V2CSn MAX phase (P63/mmc): theory against experiment

### Lattice constant a
| source | value | notes |
|---|---|---|
| GGA-PBEsol | 3.067 Å | calculated |
| r²SCAN | 3.116 Å | calculated |
| measured | 2.979 Å | - |

### Lattice constant c
| source | value | notes |
|---|---|---|
| GGA-PBEsol | 12.88 Å | calculated |
| r²SCAN | 12.83 Å | calculated |
| measured | 13.444 Å | - |